First-principles data

According to HSE06, gadolinium orthoaluminate in R-3c (+3% uniaxial strain along [1-100]) (remark: doubtful: the cells may differ in a second way, such as a distortion that only some of them made, so their differences needn't come from the stated change) has a calculated band gap of 6.08 eV. In the lab, unstrained GdAlO3 (Pnma) shows an optical gap of 7.08 eV (host exciton energy).
At the GW (G₀W₀@PBE) level, cubic perovskite lead(II) titanate shows a calculated band gap of 3.03 eV.
According to AM05, AlGa5P6 in Cm (+1% biaxial strain in the (100) plane) has a calculated band gap of 1.45 eV.
At the HSE06@PBE level, PbCdS2 in P3m1 shows a calculated band gap of 1.66 eV.
According to PBEsol+D3(BJ), InGa5P3As3 in Cm (-0.75% biaxial strain in the (001) plane) has a calculated band gap of 0.70 eV.
At the r2SCAN level, Sr2AlTaO6 in P4/mmm (at 2 GPa) shows a calculated band gap of 1.40 eV.
At the GW (G₀W₀@LDA) level, WMoS3Te in P3m1 (-4.5% biaxial strain in the (0001) plane, other dimensions held) shows a calculated band gap of 0.86 eV.
At the HSE06@PBE level, Cd5ZnS3Se3 in P3m1 (+1% biaxial strain in the (0001) plane) shows a calculated band gap of 1.52 eV.
According to rev-vdW-DF2, WSnTe4 in Pmn21 has a calculated band gap of 0.00 eV.
According to HSE06@PBE, HfSi3O8 in C2/m has a calculated band gap of 5.51 eV.
At the r2SCAN level, GaAlAsP in Cm (+1.5% uniaxial strain along [100]) shows a calculated band gap of 1.76 eV.
At the HSE06@PBE level, ferroelectric lithium metaniobate shows a calculated band gap of 5.45 eV. When it is measured, the band gap is 4.0 eV (approximate value).
According to B3PW91, ordered Cd0.75Hg0.25Se in P3m1 has a calculated band gap of 1.16 eV.
According to HSEsol, PSN in P4/mmm has a calculated band gap of 2.40 eV. Experimentally, Pb2ScNbO6 (alloy, Pm-3m) has a band gap of 3.2 eV (optical absorption edge).
According to PBE, zinc monoxide (on the lattice of MgO) has a calculated band gap of 0.85 eV. In the lab, unstrained ZnO (hexagonal, P63mc) shows a band gap of 3.35 eV.
According to PBEsol, tetragonal barium metatitanate (-1% uniaxial strain along [100]) has a calculated band gap of 1.79 eV. Experimentally, unstrained BaTiO3 (perovskite, P4mm) has a band gap of 3.3 eV (approximate).
At the PBE level, CeZr3O8 in Amm2 shows a calculated band gap of 2.06 eV.
At the HSE06 level, GaAlBN3 in P3m1 (at 2.5 GPa) shows a calculated band gap of 4.12 eV.
At the WC level, Hf4C3N in Pm-3m shows a calculated band gap of 0.00 eV.
According to r2SCAN, PbSrTi2O6 in P4mm has a calculated band gap of 2.18 eV. Experimentally, Pb0.5Sr0.5TiO3 (alloy) has an optical gap of 3.55 eV (film).
According to HSE06@PBE, Al4N3F3 in C2 (-1% biaxial strain in the (001) plane) has a calculated band gap of 4.34 eV.
According to PBE+D4, NaMgSb in P4/nmm (-1.2% biaxial strain in the (001) plane) (remark: doubtful: the cell isn't fully relaxed) has a calculated band gap of 0.99 eV.
According to revPBE, BaMgSe2 in R-3m (at 6 GPa) has a calculated band gap of 1.51 eV.
At the r2SCAN level, Ba3Ti2SnO9 in Cmmm (+2.4% uniaxial strain along [100], other dimensions held) shows a calculated band gap of 2.55 eV.
According to HSE06@PBE, rock-salt strontium monoxide in Fm-3m (+1% uniaxial strain along [001]) has a calculated band gap of 4.99 eV. Measurements on unstrained SrO (Fm-3m) find a band gap of 5.8 eV.
According to PBE, Ba2SrZr2Nb2O12 in R-3m has a calculated band gap of 2.23 eV.
According to PBE0@PBE, GaAl3PAs3 in Cm (+0.8% uniaxial strain along [010]) has a calculated band gap of 2.73 eV.
According to HSE06@PBE, Ba2STe in R-3m (-0.75% biaxial strain in the (0001) plane) has a calculated band gap of 2.25 eV.
According to r2SCAN, a nanosheet of magnesium diiodide has a calculated band gap of 4.34 eV.
At the LDA level, CoPtPd2Ni4 in P4mm shows a calculated band gap of 0.00 eV.
At the PBE+D4 level, epsilon-InSe in P-6m2 (-3% biaxial strain in the (0001) plane) shows a calculated band gap of 0.82 eV. Experimentally, unstrained InSe (P-6m2) has a band gap of 1.31 eV (4 K, near-band-edge photoluminescence peak).
At the TPSS level, Hf4Nb2CN5 in P-3m1 shows a calculated band gap of 0.00 eV.